Calculated properties

With r2SCAN, we obtain for KCrS2O8 in P-3 a largest spin moment on one atom of 2.569 μB.
With HISS+SOC, we obtain for the (010) surface of In4GaP4Sb in Imm2 (4.2 Å film) a calculated smallest direct gap of 1.459 eV.
Calculations on the (10-10) surface of Bi1 C1 Y3 in P63/mmc (17.5 Å film) with HSEsol yield a calculated band gap of 0.00 eV.
With r2SCAN, we obtain for the neutral O vacancy (next to 1 Cd, 2 Mg and 3 Zn) in Cd1 Mg1 O4 Zn2 in P2/m (32-atom cell, from the pure elements) a defect formation energy of 4.49 eV.
Calculations on a neutral Te-on-Zn antisite (site 7 of 7) in Zn7S2Te5 in R3m (42-atom cell) with PBEsol (remark: doubtful: it relaxed to a cell whose proportions differ from the given one's by over 8%) yield a calculated widest gap near the Fermi level of 0.401 eV and a calculated gap between filled and empty levels of 0.401 eV.
Calculations on the (110) surface of Fe1 Ta5 in P4/mmm (9.0 Å film) with MACE-MPA-0 (machine-learned potential) yield a surface energy of 2.28 J/m2.
With HSE03, we obtain for the (010) surface of Al1 Au1 S2 in P2/c (7.1 Å film) a calculated smallest direct gap of 2.362 eV.
Calculations on a neutral Zn-on-Au antisite (site 2 of 6) in Au10 Sr1 Zn2 in P-1 (26-atom cell, from the pure elements) with HSE06 (remark: doubtful: it includes the strain energy of another functional's geometry) yield a defect formation energy of -0.56 eV.
Calculations on a neutral O interstitial in In4Ga3BP8 in P2 (32-atom cell, from the pure elements) with r2SCAN+D3(BJ)-ATM yield a defect formation energy of -2.20 eV.
Calculations on a sheet of AuI in C2/m (2 layers) with MS0 yield an electron affinity of 3.35 eV.
Calculations on ordered Pt2Al1.5In1.5 in Cm with r2SCAN yield a volume of 17.9 Å³/atom.
With r2SCAN+SOC, we obtain for the (100) surface of La1 Mg2 Pd2 in I4/mmm (8.2 Å film) (remark: doubtful: it includes the strain energy of another functional's geometry) a surface energy of 1.04 J/m2.
With N12, we obtain for the (11-20) surface of S2 Se1 Te2 Zn5 in R3m (4.0 Å film) an electron affinity of 2.73 eV.
Calculations on Sn incorporated on the Al sublattice (site 6 of 7) in Al7 As2 P5 in Cm (1 in 21) with HSE06 yield a calculated widest gap near the Fermi level of 2.040 eV and a calculated gap between filled and empty levels of 0.000 eV.
With optB88-vdW, we obtain for In incorporated on the Pb sublattice (9-fold site) in F1 Pb3 Sr5 in Fmmm (1 in 12) a density of states within about 0.4 eV of the Fermi level of 0.595 states/eV per atom.
Calculations on the (11-20) surface of As2 Li4 Sr1 in R-3m (8.7 Å film) with HISS yield a calculated smallest direct gap of 1.922 eV.
With HSE03, we obtain for Hf incorporated on the Ca sublattice in Ca2 Cu3 Mg1 Sn4 in C222 (1 in 6) a density of states within about 0.4 eV of the Fermi level of 0.267 states/eV per atom.
With PBEsol, we obtain for the neutral Mo vacancy (next to 6 S) in a sheet of Mo3 S5 Te1 (27-atom cell, from the pure elements) a defect formation energy of 7.20 eV.
Calculations on a neutral C interstitial in Au5Ag in P4/mmm (24-atom cell, Ag-rich) with MS-B86bl (remark: doubtful: it includes the strain energy of another functional's geometry) yield a defect formation energy of 4.20 eV.
Calculations on K1 Pt1 Rb1 Te2 in Imm2 with HISS yield a volume of 34.1 Å³/atom.
Calculations on As incorporated on the Si sublattice in Rh1 Si2 Ti2 in P4/mbm (1 in 12) with r2SCAN yield a density of states within about 0.4 eV of the Fermi level of 0.502 states/eV per atom.
Calculations on the (010) surface of Al3 Zn1 in C2/m (7.0 Å film) with HSE06 yield a density of states within about 0.2 eV of the Fermi level of 0.365 states/eV per atom.
Calculations on the (100) surface of Al2 Ge1 Sn1 Sr3 in Imm2 (8.7 Å film) with r2SCAN yield a mean distance to the nearest neighbour of 2.887 Å, a distance between the film's outermost nuclei of 7.764 Å and a shortest distance between two atoms of 2.413 Å.
Calculations on W substituting for Ge in hexagonal Mn3Ge in P63/mmc (1 in 6) with r2SCAN+rVV10 yield a substitution energy of 1.54 eV.
With HSE06, we obtain for the (110) surface of H2 Hf1 Se2 in C2/m (13.2 Å film) a calculated band gap of 1.85 eV.
With HSE06, we obtain for Pd incorporated on the Co sublattice in Al1 Co2 Si2 in P-3m1 (1 in 12) a substitution energy of -0.34 eV.
With HSE06, we obtain for the neutral H vacancy in H2 Ni1 O5 Se1 in C2/c (36-atom cell) a calculated widest gap near the Fermi level of 3.001 eV, a calculated gap between filled and empty levels of 1.296 eV, a net spin moment of the cell of 7 μB and a largest spin moment on one atom of 1.749 μB.
With PBEsol, we obtain for zirconium(IV) pyrophosphate (ZrP2O7) in Pnnm a volume of 15.7 Å³/atom. Experimentally, ZrP2O7 (Pbca) has a volume of 14.01 Å³/atom (diffraction).
With r2SCAN, we obtain for the (11-20) surface of C2 Hf4 In1 Sb1 in P-6m2 (8.3 Å film) a mean distance to the nearest neighbour of 2.390 Å, a distance between the film's outermost nuclei of 7.809 Å and a shortest distance between two atoms of 2.137 Å.
Calculations on Ga6 Hf10 N1 in P-31m with PBEsol yield a density of states within about 0.4 eV of the Fermi level of 0.678 states/eV per atom, a shear modulus (Hill average) of 71.36 GPa, a Young's modulus (Hill average) of 182.4 GPa, an elastic constant C11 of 251.6 GPa, an elastic constant C12 of 111.6 GPa and an elastic constant C13 of 80.43 GPa.
With HSE06, we obtain for In substituting for Cd (site 1 of 3) in Cd3HgSe4 in Pm (1 in 12) a calculated widest gap near the Fermi level of 0.851 eV and a calculated gap between filled and empty levels of 0.000 eV.
Calculations on the (11-20) surface of ordered In0.5Ga0.5P in P3m1 (4.0 Å film) with r2SCAN yield an ionization energy of 5.87 eV.